* Bi₃AsSe₆ (R3m, No. 160), -1% biaxial strain in the (0001) plane: SevenNet-0+D3(BJ) (machine-learned potential) mean atomic volume 26.6 Å^3/atom
* ZrTe2 (R-3m): r2SCAN+D3(BJ) mean atomic volume 32.0 Å^3/atom
* cesium strontium tin sulfide (Cs₂SrSn₂S₄) (C2/m, No. 12): HSE06 hybrid DFT mean atomic volume 32.9 Å^3/atom
* ordered Ta₁.₅Nb₀.₅Mo (P4/mmm, No. 123): HSE06 hybrid DFT mean atomic volume 17.0 Å^3/atom
* ZrSn₂S₄Se₂ (P3m1, No. 156): HSE06+D3(BJ) mean atomic volume 22.5 Å^3/atom
* magnesium sulfide (MgS₂) (Pa3̄, No. 205), +1% biaxial strain in the (001) plane: vdW-DF3-opt2 mean atomic volume 19.1 Å^3/atom
* intermetallic Mg₃ZnNi₂In₃ (P6̄2m, No. 189): r2SCAN+rVV10 mean atomic volume 17.2 Å^3/atom
* vanadium indium fluoride (VInF₃) (Pm3̄m, No. 221): PET-OMat-S (machine-learned potential) mean atomic volume 15.6 Å^3/atom
* ordered Sn₀.₃₇₅Ge₀.₆₂₅ (P4̄m2, No. 115), -0.75% biaxial strain in the (110) plane: DFT (PBEsol) mean atomic volume 26.9 Å^3/atom
* CaRu2Ge2 (I4/mmm): HSE06 hybrid DFT mean atomic volume 18.0 Å^3/atom
* intermetallic Al₃Pt (Pm3̄m, No. 221): HSEsol mean atomic volume 14.7 Å^3/atom
* SrCuTeF (P4/nmm, No. 129): PET-OMAD-S (machine-learned potential) mean atomic volume 20.0 Å^3/atom
* AgLiCdO2 (P3m1): MACE-MPA-0 (machine-learned potential) mean atomic volume 13.6 Å^3/atom
* Ag4Zn2InGa (Cmmm): PBEsol+D3(BJ) mean atomic volume 15.8 Å^3/atom
* barium zirconium lead oxide (Ba₂ZrPbO₆) (Fm3̄m, No. 225), -1% uniaxial strain along [111]: r2SCAN meta-GGA mean atomic volume 15.2 Å^3/atom
* alpha-PbO₂: vdW-DF3-opt2 mean atomic volume 13.9 Å^3/atom [experiment: volume = 13.49 Å³/atom (diffraction)]
* ordered Mg₀.₂Hg₀.₈Te (R3m, No. 160): r2SCAN+D4 mean atomic volume 34.7 Å^3/atom
* intermetallic CaHfNi₂ (P4/mmm, No. 123): WC mean atomic volume 17.6 Å^3/atom
* Ti2GaN (R-3m): r2SCAN meta-GGA mean atomic volume 12.9 Å^3/atom
* ZnGa2Te2Se2 (C2): PBEsol+U+D3(BJ)-ATM mean atomic volume 25.6 Å^3/atom
* tantalum nickel silicide (Ta₂NiSi₂) (Immm, No. 71): r2SCAN+rVV10 mean atomic volume 13.8 Å^3/atom
* intermetallic FePt₂Ni (P4/mmm, No. 123), -1.5% uniaxial strain along [001]: HSEsol mean atomic volume 13.3 Å^3/atom
* ordered Ga₀.₄Al₀.₆P₀.₈As₀.₂ (Imm2, No. 44), +1.2% biaxial strain in the (010) plane: GFN1-xTB (tight binding) mean atomic volume 22.2 Å^3/atom
* B1 ZrC, -1% uniaxial strain along [111]: rSCAN mean atomic volume 12.9 Å^3/atom [experiment: unstrained ZrC (Fm-3m): volume = 12.98 Å³/atom (298 K, diffraction)]
* 1T-VSe₂ (P3̄m1, No. 164), -2% uniaxial strain along [0001]: HSE06+D3(BJ) mean atomic volume 18.7 Å^3/atom
* lanthanum platinum germanide (La₂PtGe₃) (Imm2, No. 44): HSE06 hybrid DFT mean atomic volume 23.0 Å^3/atom
* intermetallic Ti₂Co₃Al (P4/mmm, No. 123): r2SCAN meta-GGA mean atomic volume 12.7 Å^3/atom
* cadmium indium bismuth oxide (Cd₂InBiO₆) (R3, No. 146): PBE0+SOC mean atomic volume 13.2 Å^3/atom
* K₂ZnSnSeTe₃ (Cm, No. 8): vdW-DF2 mean atomic volume 38.6 Å^3/atom
* Sn3AsO4F3 (R3): r2SCAN meta-GGA mean atomic volume 18.4 Å^3/atom
* ordered AlP₀.₂As₀.₈ (I4̄, No. 82): DFT (PBEsol) mean atomic volume 22.3 Å^3/atom
* MgS (F-43m): DFT-LDA mean atomic volume 22.4 Å^3/atom [experiment: MgS (Fm-3m): volume = 17.61 Å³/atom (diffraction)]